{"formula": "CaCl2", "case": "(111)-cut slab, around 8 Å in thickness", "xc": "r2SCAN", "ionization potential (IP) [eV]": 7.68}
{"formula": "In3Ga3Se5Te", "sg": "#8", "case": "2D sheet, 2 layers thick", "xc": "r2SCAN+D3(BJ)", "remark": "doubtful", "ionization potential (IP) [eV]": 5.46}
{"formula": "PAsO4", "sg": "#62", "case": "substitutional Ge on the P site (Ge_P), 1/8 substitution", "xc": "PBEsol+U", "theoretical largest energy gap near the Fermi level [eV]": 4.443, "theoretical E_LUMO − E_HOMO [eV]": 0.260}
{"formula": "Hf2Ti5N7", "sg": "#2", "case": "substitutional Bi on the Ti site (Bi_Ti) (site 3 of 3), 1/10 substitution", "xc": "PBEsol", "electronic density of states near the Fermi level (within about 0.4 eV) [states/eV per atom]": 0.369}
{"formula": "ordered In0.25Ga0.25Al0.5N", "sg": "#156", "xc": "PBE", "lattice parameter along the a axis [angstrom]": 3.254, "cell parameter along the c axis [angstrom]": 10.64}
{"formula": "K2HgO2(100)", "sg": "#139", "case": "7.8 Å thick layer", "xc": "PBEsol", "ionization potential (IP) [eV]": 2.85}
{"formula": "scheelite-type BaWO4", "sg": "#88", "case": "neutral Cu interstitial defect (Cu_i), 24-atom simulation cell", "xc": "PBE", "largest local magnetic moment (spin contribution) [μB]": 0.120}
{"formula": "AgInTe2(110)", "sg": "#122", "case": "9.3 Å thick layer", "xc": "PBE", "specific surface energy [J/m2]": 0.23}
{"formula": "InBP2(11-20)", "sg": "#160", "case": "7.3 Å thick layer", "xc": "PBEsol", "ionization potential (IP) [eV]": 5.04}
{"formula": "merenskyite (PdTe2)", "case": "(10-10) slab, 10.6 Å thick layer", "xc": "PBE", "specific surface energy [J/m2]": 0.32}
{"formula": "η-AuSn4(001)", "sg": "#68", "case": "6.6 Å thick layer", "xc": "PW91", "work function φ [eV]": 4.00}
{"formula": "Ga2AlN3", "sg": "#8", "case": "neutral Al self-interstitial (Al_i), 36-atom simulation cell", "experiment": "Ga2AlN3 (alloy, P63mc): band gap 4.09 eV (film, photoluminescence peak)", "xc": "PBEsol", "theoretical largest energy gap near the Fermi level [eV]": 1.201, "theoretical E_LUMO − E_HOMO [eV]": 0.065}
{"formula": "Ta2O5(010)", "sg": "#59", "case": "6.5 Å thick layer", "experiment": "Ta2O5 (phase not stated): electron affinity 3.3 eV", "xc": "PBEsol", "CBM depth below vacuum [eV]": 3.77}
{"formula": "MoP", "sg": "P-6m2", "case": "(11-20) surface, 9.7 Å film", "xc": "PBE", "average nearest-neighbor distance [angstrom]": 2.426, "geometric slab thickness excluding atomic radii [angstrom]": 8.386, "smallest interatomic separation [angstrom]": 2.375}
{"formula": "AgCuAl2O4(11-20)", "sg": "#187", "case": "4.4 Å thick layer", "xc": "PBE", "average nearest-neighbor distance [angstrom]": 1.853, "geometric slab thickness excluding atomic radii [angstrom]": 3.118, "smallest interatomic separation [angstrom]": 1.770}
{"formula": "Ba2Pd4BiAs3", "sg": "I4mm", "xc": "TPSS", "electronic density of states near the Fermi level (within about 0.4 eV) [states/eV per atom]": 0.574}
{"formula": "PtCuAl4", "sg": "#166", "xc": "PBEsol", "electronic density of states near the Fermi level (within about 0.2 eV) [states/eV per atom]": 0.344}
{"formula": "Pb2TeSe", "sg": "P4/mmm", "xc": "PBEsol", "atomic volume [Å³ per atom]": 31.1}
{"formula": "ordered W0.25Mo0.75S0.25Se1.75", "sg": "#8", "case": "2D sheet, 2 layers thick", "xc": "PBE+D3(BJ)", "cleavage energy E_cl [J/m2]": 0.58}
{"formula": "Ga(001)", "sg": "#64", "case": "9.3 Å thick layer", "experiment": "Ga (Cmce): mean surface energy 0.767 J/m² (283 to 293 K)", "xc": "PBE", "specific surface energy [J/m2]": 0.56}
{"formula": "rock-salt PbS", "sg": "Fm-3m", "case": "(001) surface, 8.8 Å film", "xc": "PET-MAD-S 1.6 (machine-learned potential)", "specific surface energy [J/m2]": 0.33}
{"formula": "WSSe", "case": "neutral Se vacancy (V_Se) in a sheet, 36-atom simulation cell", "xc": "r2SCAN", "remark": "doubtful", "ionization potential (IP) [eV]": 5.29}
{"formula": "KNbO3", "sg": "#38", "xc": "PBE", "theoretical largest energy gap near the Fermi level [eV]": 1.886, "theoretical E_LUMO − E_HOMO [eV]": 1.886}
{"formula": "ordered W0.5Mo0.5O3", "sg": "#6", "xc": "PBE", "remark": "doubtful", "effective mass of electrons [m_e]": 0.75}
{"formula": "MoSTe", "sg": "R3m", "case": "sheet, 2 layers", "xc": "PBE+D3(BJ)", "remark": "doubtful: the gap is so narrow that the bands may be crossed or inverted", "theoretical band gap [eV]": 0.02}
{"formula": "CrMnTe2(11-20)", "sg": "#164", "case": "8.4 Å thick layer", "xc": "PBE", "electronic density of states near the Fermi level (within about 0.2 eV) [states/eV per atom]": 0.579, "spin polarisation near the Fermi level [%]": -10.21, "largest local magnetic moment (spin contribution) [μB]": 3.869}
{"formula": "ordered CoNiAs1.5P0.5", "sg": "#25", "xc": "PBEsol", "electronic density of states near the Fermi level (within about 0.4 eV) [states/eV per atom]": 0.608}
{"formula": "Cd2PI", "sg": "P3m1", "case": "(11-20) surface, 10.9 Å film", "xc": "PET-OMAD-S+D3(BJ) (machine-learned potential)", "specific surface energy [J/m2]": 0.47}
{"formula": "LaYO3", "sg": "#8", "xc": "HSE06@PBE", "theoretical largest energy gap near the Fermi level [eV]": 5.816, "theoretical E_LUMO − E_HOMO [eV]": 5.816}
{"formula": "Mg3Hg2ZnS6", "sg": "#156", "case": "substitutional Li on the Hg site (Li_Hg) (site 1 of 2), 1/6 substitution", "xc": "PBE", "theoretical E_LUMO − E_HOMO [eV]": 0.000}
{"formula": "BaLu2Zr", "sg": "P-6m2", "case": "(11-20) surface, 5.2 Å film", "xc": "PBEsol", "specific surface energy [J/m2]": 0.81}
{"formula": "β-GaSe", "sg": "P63/mmc", "case": "Br substituting for Se, under +2.4% of biaxial strain in the (0001) plane, 1 in 16", "xc": "PBEsol+D3(BJ)", "remark": "doubtful: it includes the strain energy of another functional's geometry", "energy of substitution [eV]": 0.39}